DFT results

We ran DFT (PBE) on cadmium-site aluminum (site 1 of 2) in trigonal ordered Mg0.25Cd0.5Zn0.25O (P3m1) (sublattice concentration 1/8) and found that its a-axis length is 3.423 Å, its lattice parameter c is 11.18 Å, its doped-site bond distance d_avg, averaged over the 4 nearest neighbours is 1.814 Å and its change in cell volume per atom is -2.786 %. When cobalt-site aluminum (site 3 of 6) in trigonal Co3Zn2 (P3m1) (16.7% Al-doped) is calculated with DFT (PBEsol), the a-axis length is 2.592 Å, the lattice parameter c is 20.43 Å, the doped-site bond distance d_avg, averaged over the 12 nearest neighbours is 2.591 Å and the change in cell volume per atom is 4.204 %. When trigonal ordered Ta0.5Nb0.5S1.5Se0.5 (P3m1) is calculated with PBE+D3(BJ), the a-axis length is 3.333 Å and the lattice parameter c is 12.12 Å. We ran DFT (PBE) on titanium-site bismuth in cubic perovskite SrTiO3 (25% Bi-doped) and found that its a-axis length is 4.049 Å, its doped-site bond distance d_avg, averaged over the 6 nearest neighbours is 2.147 Å and its change in cell volume per atom is 8.725 %. When KLiTe (P4/nmm) (under +1.5% of biaxial strain in the (001) plane) is calculated with DFT (PBEsol), the a-axis length is 4.849 Å and the lattice parameter c is 7.542 Å. When unstrained KLiTe (P4/nmm) is measured, a = 4.839 Å (Guinier X-ray powder diffraction). When LaAgSb2 (P4/nmm) is calculated with DFT (PBEsol), the a-axis length is 4.377 Å, the lattice parameter c is 10.65 Å, the crystal density is 7.977 g/cm^3, the average nearest-neighbor distance is 3.004 Å and the separation of the closest pair of atoms is 2.844 Å. In experiments on it, a = 4.391, c = 10.848 Å (tetragonal ZrCuSi2-type, powder XRD). When oxygen-site nitrogen in orthorhombic Cu2O (Cmme) (25% N doping, +2.4% biaxial strain in the (110) plane) is calculated with DFT (PBE) (remark: doubtful), the a-axis length is 5.762 Å. We ran DFT (PBE) on tetragonal BaCuNiAs2 (I-4m2) and found that its a-axis length is 4.209 Å, its lattice parameter c is 11.72 Å, its crystal density is 6.545 g/cm^3, its average nearest-neighbor distance is 2.628 Å and its separation of the closest pair of atoms is 2.425 Å. When chlorine-site selenium in antiperovskite Li3OCl (sublattice concentration 1/8) is calculated with DFT (PBEsol), the a-axis length is 3.854 Å, the doped-site bond distance d_avg, averaged over the 12 nearest neighbours is 2.698 Å and the change in cell volume per atom is 0.973 %. When C11b FeAl2 is calculated with DFT (PBEsol), the a-axis length is 2.971 Å, the lattice parameter c is 8.476 Å, the crystal density is 4.875 g/cm^3, the average nearest-neighbor distance is 2.467 Å and the separation of the closest pair of atoms is 2.467 Å. Measurements on FeAl2 (I4/mmm) find a = 3.031, c = 8.496 Å (powder XRD). When trigonal RuAl2 (P-3m1) is calculated with DFT (PBEsol), the a-axis length is 2.862 Å, the lattice parameter c is 6.232 Å, the crystal density is 5.826 g/cm^3, the average nearest-neighbor distance is 2.536 Å and the separation of the closest pair of atoms is 2.536 Å. As measured, RuAl2 (Fddd) has a density of 6.206 g/cm³ (X-ray). We ran DFT (PBEsol) on sulfur-site arsenic in trigonal CuGaSSe (P3m1) (11.1% As-doped) and found that its a-axis length is 3.853 Å, its lattice parameter c is 6.371 Å, its doped-site bond distance d_avg, averaged over the 4 nearest neighbours is 2.422 Å and its change in cell volume per atom is 0.097 %. We ran r²SCAN+D3(BJ) on hexagonal BiTeI (P63mc) and found that its a-axis length is 4.361 Å, its lattice parameter c is 14.07 Å, its crystal density is 6.641 g/cm^3, its average nearest-neighbor distance is 3.119 Å and its average spacing between neighboring layers is 7.036 Å. Measurements on BiTeI (P3m1) find a density of 6.91 g/cm³ (experimental density). When HfZrC2 (P-6m2) is calculated with DFT (PBEsol), the a-axis length is 3.329 Å, the lattice parameter c is 5.185 Å, the crystal density is 9.799 g/cm^3, the average nearest-neighbor distance is 2.312 Å and the separation of the closest pair of atoms is 2.305 Å. When monoclinic Nb2CN (C2/m) is calculated with DFT (PBE), the a-axis length is 10.45 Å, the unit cell dimension b is 3.146 Å, the lattice parameter c is 5.477 Å, the crystal density is 7.942 g/cm^3, the average nearest-neighbor distance is 2.207 Å and the β angle of the conventional unit cell is 100.3 °. We ran r2SCAN meta-GGA on nitrogen-site carbon (next to 4 Ga) in tetragonal ordered In0.2Ga0.8N (I-4) (sublattice concentration 1/15) and found that its a-axis length is 7.306 Å, its lattice parameter c is 4.598 Å, its doped-site bond distance d_avg, averaged over the 4 nearest neighbours is 1.985 Å and its change in cell volume per atom is 0.772 %.